{"compound": "defect chalcopyrite Al₂CdTe₄", "space_group": "I4̄, #82", "method": "r²SCAN", "computed VBM–CBM gap [eV]": 2.2}
{"compound": "Pd₂Ta", "space_group": "Immm, #71", "system": "under uniaxial strain of -1.5% in the [001] direction", "method": "HSE06", "computed VBM–CBM gap [eV]": 0.0}
{"compound": "rhombohedral BN", "system": "under uniaxial strain of +1% in the [112̄0] direction", "method": "sX-LDA", "computed VBM–CBM gap [eV]": 5.0, "experimental value": "unstrained BN (3-layer polytype, R3m): optical gap 5.95 eV (8 K, micro-photoluminescence)"}
{"compound": "As₅Ga₆P", "space_group": "P3m1, #156", "method": "HSE06", "computed VBM–CBM gap [eV]": 1.5}
{"compound": "MgSi2", "space_group": "R-3m", "method": "LDA (VWN)", "computed VBM–CBM gap [eV]": 0.0}
{"compound": "CsKS", "space_group": "R-3m", "method": "HSE06", "computed VBM–CBM gap [eV]": 3.0}
{"compound": "BaCaZnSe3", "space_group": "Cmcm", "method": "HSE06", "computed VBM–CBM gap [eV]": 2.8}
{"compound": "Ag₂HfMgTe₄", "space_group": "I4̄2m, #121", "method": "evGW@r2SCAN", "computed VBM–CBM gap [eV]": 2.4}